First-principles data

tetragonal Fe1 Ge2 (P4₂/mnm); DFT-r2SCAN; ΔHf 0.17 eV/atom
orthorhombic Hf1 O6 Ta1 Zr1 (Cmcm); SevenNet-0 (machine-learned potential); max. Γ phonon freq. (computed cell) 587.7 cm-1; total-energy difference E − E(ordered I4mm) 0.988 meV/atom
CsCl-type RhIn (Pm3̄m), ε_biax = +0.5% in the (110) plane; DFT-r2SCAN; DOS within ~0.2 eV of EF 0.578 states/eV per atom; mean carrier speed at the Fermi energy 3.937 10⁵ m/s; E(ε) − E(0) 0.422 meV/atom; average in-plane stress (σxx + σyy)/2 (tensile > 0) 1.041 GPa
monoclinic C₁₂H₁₂S₄ (P2₁/c), pressurized to 3 GPa; rVV10 (remark: without LO-TO splitting); highest-frequency Γ mode without LO–TO splitting 3048 cm-1
rhombohedral Be1 Pb3 Sn1 Te5 (R3m); DFT-HSE06; calculated bandgap 0.00 eV
Sr4MgS5 (I4/mmm); DFT-r2SCAN; average volume per atom 25.9 Å^3/atom
trigonal Ag2 Au1 Pd1 (P3̄m1); DFT-PBEsol; DOS within ~0.2 eV of EF 0.329 states/eV per atom; mean carrier speed at the Fermi energy 7.002 10⁵ m/s
trigonal Pb1 S6 Zn5 (P3m1); SevenNet-0 (machine-learned potential); average volume per atom 22.1 Å^3/atom
Tl2TeO2F4 (I4/m); DFT-PBEsol; hole effective mass (harmonic mean over directions) 1.196 m_0; elastic constant C11 34.56 GPa; elastic constant C12 19.75 GPa; elastic constant C13 19.94 GPa; elastic constant C33 35.09 GPa
orthorhombic Co1 Ni4 Pt1 W6 (Amm2), using the Fe₆CoPtNi₄ cell parameters; DFT-r2SCAN; DOS within ~0.4 eV of EF 0.700 states/eV per atom
orthorhombic Co1 Rh1 Zr2 (Cmmm); MACE-MPA-0 (machine-learned potential) (remark: without LO-TO splitting); highest-frequency Γ mode without LO–TO splitting 206 cm-1
rhombohedral Re3 V4 (R3̄m); DFT-PBEsol; DOS within ~0.2 eV of EF 0.483 states/eV per atom
trigonal Hf1 Se4 Ta1 (P3̄m1), ε_biax = +0.5% in the (0001) plane; MS-PBEl; DOS within ~0.2 eV of EF 0.397 states/eV per atom
NOBr (Pnma); r2SCAN+D3(BJ); average volume per atom 20.4 Å^3/atom
Cd2ZnS2Se (P3m1), at 4.5 GPa; WC; me* 0.10 m_0
hexagonal F1 Te1 Y1 (P6₃/mmc), +3.6% strain applied along the [112̄0] axis; DFT-HSE06; mean lateral strain ε_lat -1.014 %
rhombohedral La4 O12 Ti3 (R3̄), pressurized to 3 GPa; DFT-HSE06; a-axis lattice constant 5.517 Å; c lattice constant 25.95 Å; density 6.491 g/cm³; mean distance to the closest neighbouring atom 2.006 Å; shortest bond length from O to its first coordination sphere 1.851 Å; longest O–neighbour distance in the first coordination sphere 2.081 Å; vs measured: La4 O12 Ti3 (R-3) at ambient pressure: a = 5.561, c = 26.24 Å (diffraction)
hexagonal Fe3 Ni1 (P6₃/mmc), pressurized to 8 GPa; TASK; total magnetic moment per atom 2.21 μB/atom
rhombohedral C₆H₁₈B₃Cl₆N₃Ge₃ (R3c); r2SCAN+D3(BJ); G_Hill 5.51 GPa; Young's modulus (Voigt–Reuss–Hill average) 14.08 GPa; elastic constant C11 22.15 GPa; elastic constant C12 8.34 GPa; elastic constant C13 5.67 GPa
monoclinic In1 Te1 Tl1 (C2/m); DFT-PBEsol; DOS within ~0.2 eV of EF 0.161 states/eV per atom
orthorhombic In1 Ni2 (Pnma), +1.5% strain applied along the [001] axis; DFT-r2SCAN; calculated bandgap 0.00 eV
tetragonal In1 Pd5 Zr4 (P4/mmm), -1% strain applied along the [110] axis; DFT-HSE06; average volume per atom 18.5 Å^3/atom
tetragonal La2 O2 Zr1 (I4/mmm); MACE-MPA-0 (machine-learned potential) (remark: doubtful: it relaxed to a cell whose proportions differ from the given one's by over 8%); average volume per atom 23.4 Å^3/atom
ScCoZn (Imma); DFT-r2SCAN; DOS within ~0.2 eV of EF 0.638 states/eV per atom
NiGeO3 (Cmcm); CHGNet 0.3.0 (machine-learned potential); lowest zone-center optical phonon frequency (negative if imaginary) 59.55 cm-1
triclinic CH₃N₃O₂Se (P1̄), ε_biax = -0.8% in the (010) plane; HISS (remark: doubtful); hole effective mass (harmonic mean over directions) 3.480 m_0
orthorhombic C2 N1 Nb3 (Immm); OFR2; ΔHf -0.89 eV/atom
orthorhombic B3 N2 P1 (Fmm2), pressurized to 1 GPa; r2SCAN+D3(BJ); calculated lowest direct bandgap 0.643 eV
monoclinic Ca1 O8 Sr1 Zr3 (Cm); DFT-r2SCAN; ΔHf -3.57 eV/atom
trigonal Ge1 Hf1 O8 Si2 (P3), ε_biax = +1.6% in the (0001) plane; DFT-r2SCAN (remark: doubtful); hole effective mass (harmonic mean over directions) 2.370 m_0
tetragonal Cl6 Cs2 K1 Tb1 (P4/mmm), P4/mmm ordered phase, 67% dissimilar pairs; PET-OMat-S (machine-learned potential); total-energy difference E − E(ordered Fm3̄m) 50.24 meV/atom
monoclinic In2 O6 W1 (C2/m), using the Bi₂WO₆ cell parameters; DFT-r2SCAN; calculated lowest direct bandgap 1.551 eV